Mn-cordierite (Mn2Al4Si5O18): calculated and measured properties

Volume. Calculations give 13.85 Å³/atom with r2SCAN+U. Measurements give 13.19 Å³/atom (diffraction).